Calculated properties

crystal  space group  system  measured  method  result
Sr₂C₂I  C2/m  -  -  r²SCAN  formation energy from the elements -0.76 eV atom⁻¹
CdCN₂  R-3m  -  volume = 13.10 Å³/atom (diffraction)  r²SCAN  atomic volume 13.2 Å³ per atom
zirconium rhodium phosphide (Zr₄RhP)  P4/mcc  -  -  r²SCAN  density ρ 7.17 g/cc; decomposition energy (negative if stable) 83 meV per atom; cohesive energy per atom 6.10 eV atom⁻¹; total density of states (TDOS) at EF 0.74 per eV per atom
intermetallic LaAg₄In  F-43m  -  -  GGA-PBE  atomic volume 21.7 Å³ per atom
calcium fluoride (Ca₄F₇)  Immm  -  -  r²SCAN+rVV10  density ρ 3.04 g/cc; decomposition energy (negative if stable) 47 meV per atom; cohesive energy per atom 5.42 eV atom⁻¹
Ti₂SiC MAX phase  -  -  -  GGA-PBEsol  total magnetic moment per atom 0.00 μB per atom
CsBiO2  C2/c  -  -  HSE06 with spin-orbit coupling  HSE06 VBM valley splitting 0.000 meV
copper palladium tungsten selenide (Cu₂PdWSe₄)  P-42m  -  -  HSE  computed minimum vertical gap between the valence and conduction bands 1.78 eV
sodium bismuth niobium sulfide (NaBiNb₂S₄)  R-3m  -  -  DFT-LDA  formation energy from the elements -1.17 eV atom⁻¹
vanadium cobalt germanide (VCoGe)  F-43m  element: Ge  -  r²SCAN, harmonic  lowest zone-centre optical mode frequency calculated with r2SCAN (negative if imaginary) 257 cm⁻¹; maximum Γ-point phonon frequency ω_max (r²SCAN, no non-analytic term correction) 300 cm⁻¹; ω_min at cell-doubling q-points (r2SCAN, negative if imaginary) 148 cm⁻¹; frequency of the leading phonon instability in r²SCAN (negative, 0 if no mode is unstable) 0 cm⁻¹; max. phonon freq. (r2SCAN) 378 cm⁻¹; average phonon frequency ⟨ω⟩ calculated with r2SCAN 241 cm⁻¹
intermetallic Ru₂VGa  Cmcm  -  -  r²SCAN  atomic volume 13.3 Å³ per atom
lithium fluoride (LiF)  I4₁md  -  LiF (Fm-3m): cohesive energy = 203.8 kcal/mol; LiF (NaCl type, Fm-3m): density = 2.601 g/cm³  r²SCAN+rVV10  density ρ 1.69 g/cc; decomposition energy (negative if stable) 249 meV per atom; cohesive energy per atom 4.21 eV atom⁻¹
cesium aluminum hydride (Cs₂AlH₅)  I4mm  -  -  r²SCAN  atomic volume 20.4 Å³ per atom
1T-HfS2  P-3m1  start: r²SCAN  -  G0W0 from r²SCAN  smallest direct quasiparticle gap from G0W0 on top of r2SCAN 3.05 eV; ΔEg (direct minus fundamental, G0W0 from r²SCAN) 0.86 eV
cesium palladium hydride (Cs₂PdH₂)  I4/mmm  -  -  GGA-PBEsol  formation energy from the elements -0.25 eV atom⁻¹
KNbO2F2  P21/m  gap: G0W0  -  the Bethe-Salpeter equation (on r²SCAN's bands, from G0W0's gap)  computed first bright exciton energy (based on the G0W0 gap) 5.02 eV
monoclinic LaTaO4  P21/c  -  static permittivity = 21.2 (monoclinic P21/c, ceramic, 300 K, infrared reflectivity fit)  r²SCAN  ε(0) 60.9
intermetallic BaIn₄  I4/mmm  -  -  r²SCAN+rVV10  width of the hyperbolic energy window 0.17 eV; chroma 4; lightness index L* 82; a* 0.00; b* color value (+ yellow, − blue) -4; lowest principal plasma energy 2.53 eV
scandium telluride (ScTe)  Fm-3m  -  ScTe (hexagonal, P63/mmc): density = 5.65 g/cm³ (298 K)  r²SCAN+rVV10  density ρ 5.70 g/cc; decomposition energy (negative if stable) 76 meV per atom; cohesive energy per atom 4.65 eV atom⁻¹; total density of states (TDOS) at EF 0.73 per eV per atom
Y5AlSn2  Cmcm  -  -  r²SCAN  density ρ 5.18 g/cc; decomposition energy (negative if stable) 0 meV per atom; cohesive energy per atom 4.54 eV atom⁻¹; total density of states (TDOS) at EF 0.52 per eV per atom
cesium potassium magnesium fluoride (CsKMg₂F₆)  Fm-3m  -  -  a learned potential, at 300 K with vibrations, on a structure that the potential relaxed and DFT didn't  volume at 300 K from a machine-learned potential including vibrational effects 13.82 Å³ per atom
sodium tin telluride (NaSnTe₂)  R-3m  -  -  GGA-PBE  atomic volume 31.7 Å³ per atom
Ag2Te3Se  P-3m1  -  -  GGA-PBEsol  density ρ 7.67 g/cc; total density of states (TDOS) at EF 0.45 per eV per atom
MgIn₂GeO₆  R3  -  -  r²SCAN  effective mass of electrons 0.26 mₑ